K2CN2 (C2/m) / DFT (PBEsol) / average ε∞: 2.783 / polarization-averaged long-wavelength refractive index: 1.668
Cs4SSe (R-3m) / DFT (r2SCAN) / average ε∞: 3.288 / polarization-averaged long-wavelength refractive index: 1.813 / signed birefringence (nε − nω): 0.001
In3GaAlP5 (Imm2) / DFT (PBEsol) (remark: doubtful) / average ε∞: 10.49 / average κL at room temperature: 29.35 W m⁻¹ K⁻¹ / average lattice thermal conductivity of the isotopically pure crystal at room temperature: 29.64 W m⁻¹ K⁻¹ / polarization-averaged long-wavelength refractive index: 3.239
Sc5In3N8 (Immm) / DFT (PBEsol) (remark: doubtful) / average ε∞: 10.07 / average κL at room temperature: 12.29 W m⁻¹ K⁻¹ / average lattice thermal conductivity of the isotopically pure crystal at room temperature: 12.30 W m⁻¹ K⁻¹ / polarization-averaged long-wavelength refractive index: 3.173
CaGa2B2O7 (R32), at 2 GPa / EV93 / average ε∞: 2.614 / polarization-averaged long-wavelength refractive index: 1.617 / signed birefringence (nε − nω): -0.054
K2AgRhF6 (Fm-3m) / r2SCAN+D3(BJ) / average ε∞: 3.219 / polarization-averaged long-wavelength refractive index: 1.794 / signed birefringence (nε − nω): 0.000
Ba2AuP (R-3m) / DFT (PBEsol) (remark: doubtful) / average ε∞: 12.07 / average κL at room temperature: 1.187 W m⁻¹ K⁻¹ / phonon thermal conductivity perpendicular to the c-axis at room temperature: 1.264 W m⁻¹ K⁻¹ / c-axis lattice thermal conductivity at room temperature: 1.031 W m⁻¹ K⁻¹ / average lattice thermal conductivity of the isotopically pure crystal at room temperature: 1.188 W m⁻¹ K⁻¹ / polarization-averaged long-wavelength refractive index: 3.475
zincblende BeSe (F-43m), at 20 gigapascals / PBEsol+D3(BJ) / average ε∞: 6.495 / polarization-averaged long-wavelength refractive index: 2.549 / signed birefringence (nε − nω): 0.000; vs measured: BeSe (F-43m) at ambient pressure: electronic permittivity 6.1
B3 MgSe / DFT (PBEsol) / average ε∞: 4.761 / polarization-averaged long-wavelength refractive index: 2.182 / signed birefringence (nε − nω): 0.000; vs measured: MgSe (phase not stated): refractive index 2.44 (at 589 nm); MgSe (rock salt, Fm-3m): electronic permittivity 5.9
ilmenite-type LiNbO3 / AM05 / average ε∞: 4.441 / polarization-averaged long-wavelength refractive index: 2.107 / signed birefringence (nε − nω): -0.422; vs measured: LiNbO3 (R3c): electronic permittivity 4.5 (single crystal, at 1060 nm, square of refractive index at 1.06 um), refractive index 2.286 (single crystal, n0), size of the birefringence 0.09 (single crystal, at 589 nm)
Mg2Zn2CdS5 (Cm) / DFT (PBEsol) / average ε∞: 5.260 / polarization-averaged long-wavelength refractive index: 2.293
CsH2SI (Pmma) / DFT (r2SCAN) / average ε∞: 2.580 / polarization-averaged long-wavelength refractive index: 1.606